Ti8CN [Fm-3m]
functional: r²SCAN+SOC
density of states within about 0.2 eV of the Fermi level: 1.221 states/eV per atom

InGa4AlP6 [P3m1]
functional: GFN1-xTB (tight binding)
bulk modulus: 71 GPa

Ni5AuSn2 [Amm2]
functional: HISS
calculated band gap: 0.00 eV

scheelite calcium tungsten oxide
functional: vdW-DF-cx
volume: 12.9 Å³ per atom
expt.: volume 13.02 Å³/atom (298 K, diffraction)

CaRhO$_6$Br [P312, trigonal]
functional: PBEsol
remark: doubtful
mean electronic relative permittivity: 13.80
long-wavelength refractive index (mean over directions): 3.715

Ge$_2$SnS$_2$Te [P3m1, trigonal]
functional: r²SCAN
remark: doubtful: it relaxed to a cell whose proportions differ from the given one's by over 8%
volume: 25.1 Å³ per atom

Al$_2$B$_3$N$_5$ [R3m, rhombohedral], pressure: 20 GPa
functional: vdW-DF2
volume: 7.6 Å³ per atom

PdPtH$_6$ [R$\bar{3}$, rhombohedral], +1.6% equibiaxial strain in (10$\bar{1}$0)
functional: LDA
volume: 7.9 Å³ per atom